Simulation summary

formula, space group, case, method, calculated energy gap [eV], measured
S, No. 58, (001) in-plane biaxial strain of -3%, GW (G0W0 from r²SCAN), 3.42, "unstrained S (orthorhombic, Fddd): band gap = 2.6 eV"
Sn2GePb, P-6m2, -1.6% biaxial strain in the (10-10) plane, hybrid DFT (HSE06), 0.00, -
CrPt₅, No. 123, -, DFT (LDA), 0.00, -
C₆H₆, No. 61, (010) in-plane biaxial strain of +0.75%, r²SCAN+D3(BJ), 4.65, unstrained C6H6 (Pbca): band gap = 7.6 eV (lower end of the quoted range of measured gaps)